Computed values

Cu4SiGeO8 in I-4m2; PBE+D3; electronic density of states near the Fermi level (within about 0.4 eV) 0.514 states/eV per atom
cobalt nickel silicide CoNi3Si8 in Pm-3m; DFT-LDA; electronic density of states near the Fermi level (within about 0.4 eV) 0.182 states/eV per atom
half-Heusler NiZnSb, Fe_Ni defect, 1/8 substitution; DFT (PBEsol); electronic density of states near the Fermi level (within about 0.4 eV) 0.447 states/eV per atom; spin polarization ratio near the Fermi energy -14.37 %; total magnetization of the cell 1.692 Bohr magnetons; maximum site-projected spin moment 1.549 Bohr magnetons
Ni in Fm-3m; SCAN; electronic density of states near the Fermi level (within about 0.4 eV) 1.165 states/eV per atom; spin polarization ratio near the Fermi energy -76.87 %; maximum site-projected spin moment 0.804 Bohr magnetons; vs expt.: ordered moment 0.6 μB (for Ni, reduced to saturation at 0 K)
tantalum niobium sulfide TaNbS4 in P6_3/mmc, V_Ta⁰ defect, 36 atoms/cell; PBE+D3(BJ); electronic density of states near the Fermi level (within about 0.4 eV) 0.522 states/eV per atom
Ti-Ga-Al compound Ti6GaAl5 in C2/m; DFT (PBEsol); electronic density of states near the Fermi level (within about 0.4 eV) 0.852 states/eV per atom
C54 TiSi2, Ta_Ti defect, doped at 1 in 12, biaxially strained by -3% in the (010) plane; DFT (PBE); electronic density of states near the Fermi level (within about 0.4 eV) 0.327 states/eV per atom
Ge2SiC in P-4m2, P_Si defect, 1/8 substitution; DFT (PBEsol); electronic density of states near the Fermi level (within about 0.4 eV) 0.138 states/eV per atom
Co-Cu compound Co2Cu in I4/mmm, Cu_Co⁰ defect, 27 atoms/cell; DFT (PBE); electronic density of states near the Fermi level (within about 0.4 eV) 0.963 states/eV per atom; spin polarization ratio near the Fermi energy -63.24 %; total magnetization of the cell 27.56 Bohr magnetons; maximum site-projected spin moment 1.665 Bohr magnetons
hafnium tantalum carbide Hf2Ta3C5 in R-3m; DFT-LDA; electronic density of states near the Fermi level (within about 0.4 eV) 0.269 states/eV per atom
ZrSnS2Te2, freestanding sheet; r2SCAN meta-GGA; electronic density of states near the Fermi level (within about 0.4 eV) 0.260 states/eV per atom
iron cobalt nickel boride Fe3CoNi4B4 in Amm2; r2SCAN meta-GGA; electronic density of states near the Fermi level (within about 0.4 eV) 0.584 states/eV per atom; spin polarization ratio near the Fermi energy -42.47 %; maximum site-projected spin moment 2.598 Bohr magnetons; enthalpy of mixing ΔH_mix from the Fmmm end members FeNiB and CoNiB -10.04 meV/atom
In3NAs2 in P3m1, Ge_As defect (site 1 of 2), 12.5% Ge-doped; DFT (PBE); electronic density of states near the Fermi level (within about 0.4 eV) 0.168 states/eV per atom
VOBr, freestanding sheet; DFT (PBEsol); electronic density of states near the Fermi level (within about 0.4 eV) 0.734 states/eV per atom; spin polarization ratio near the Fermi energy 96.49 %; maximum site-projected spin moment 1.469 Bohr magnetons
NbSi5C6 in P3m1, V_Si⁰ defect (site 5 of 5), 48 atoms/cell; DFT (PBE); electronic density of states near the Fermi level (within about 0.4 eV) 0.180 states/eV per atom
Si4Ge3C in P-43m, neutral C vacancy, 32-atom cell; GFN1-xTB (tight binding); electronic density of states near the Fermi level (within about 0.4 eV) 0.349 states/eV per atom